PdNbZr$_{2}$ (P4/mmm, No. 123) was studied in MACE-MPA-0 (machine-learned potential), where its mean atomic volume equals 19.5 Å^3/atom.
Within WC, cubic CdF$_{2}$ is found to have a mean atomic volume of 13.1 Å^3/atom. As measured, it has a volume of 13.03 Å³/atom (diffraction).
Within r2SCAN, GaRhCa (P4/nmm, No. 129) (remark: without LO-TO splitting) is found to have a highest optical phonon frequency at Γ of 238 cm^-1.
Within OFR2, InAlO$_{2}$ (I4mm, No. 107) is found to have a theoretical electronic band gap of 2.49 eV.